Computed values

With HSE06+D3(BJ), we obtain for Sn3S3Se2Te (space group No. 146) a computed E_g of 1.11 eV.
Calculations on YRh3P (space group I4mm) with PBEsol yield a computed E_g of 0.00 eV.
With HSE06, we obtain for MgCuO2 (space group No. 67) a computed E_g of 0.00 eV.
Calculations on caesium nitrate (space group No. 59) with DSH yield a computed E_g of 8.75 eV.
With HSE06, we obtain for Ti3GeTe8 (space group No. 3) a computed E_g of 0.00 eV.
With HSE06, we obtain for Mg2ZnCd2O5 (space group No. 44) a computed E_g of 2.21 eV.
Calculations on Ta2VFe2Co (space group C2/m) with PBEsol yield a computed E_g of 0.00 eV.
Calculations on SnCd2Zn3Te6 (space group P3m1) with HSE06 yield a computed E_g of 1.10 eV.
With HSE06, we obtain for MgTe (space group R3m) (at 2 GPa) a computed E_g of 3.52 eV. Measurements on MgTe (F-43m) at ambient pressure find a band gap of 3.67 eV (2 K).
Calculations on TiWAl (space group No. 194) with rev-vdW-DF2 yield a computed E_g of 0.00 eV.
Calculations on BaSrCa2O2S2 (space group No. 156) (at the lattice parameters of BaSrCd2O2S2) with PBEsol yield a computed E_g of 3.40 eV.
Calculations on Sr3GeO5 (space group No. 215) (at the lattice parameters of Ba3GeO5) with HSE12 yield a computed E_g of 3.92 eV.
Calculations on L12 TiIr3 (space group Pm-3m) (+2% biaxial strain in the (111) plane) with r2SCAN yield a computed E_g of 0.00 eV.
Calculations on tribarium silicate (space group No. 215) with M05 yield a computed E_g of 5.56 eV.
With SCAN, we obtain for L12 ZrRh3 (biaxial ε_∥ = +1.2%, (111) plane) a computed E_g of 0.00 eV.
Calculations on Hf3Zr5S4 (space group No. 8) with optB88-vdW yield a computed E_g of 0.00 eV.
Calculations on Sr3GeO (space group Imma) (on the lattice of Ba3GeO) with HSE06 yield a computed E_g of 0.47 eV.
With HSE06, we obtain for ZrTiNbAu (space group No. 99) a computed E_g of 0.00 eV.
With HSEsol, we obtain for NiCu4Sn (space group No. 216) (at the lattice parameters of AuCu4Sn) a computed E_g of 0.00 eV.
Calculations on Cs2Ag2ZnHgSe4 (space group No. 21) with HSE06 yield a computed E_g of 1.21 eV.
With HSE06, we obtain for Cu2GaAlSe4 (space group No. 82) a computed E_g of 1.79 eV. Experimentally, CuAl0.5Ga0.5Se2 (alloy) has a band gap of 2.21 eV (single crystal, 10 K, from A exciton series, wavelength-modulated reflectivity).
Calculations on V6Mo3ZnSn2 (space group No. 71) with r2SCAN (remark: doubtful) yield a computed E_g of 0.00 eV.
Calculations on SrLaO4 (space group Cm) with TM (remark: doubtful: a missing or small moment may come from starting with too little spin, or none) yield a computed E_g of 0.00 eV.
With HISS, we obtain for Ba4SnSiSe8 (space group No. 6) (at the lattice parameters of Ba4SnSiS8) a computed E_g of 2.66 eV.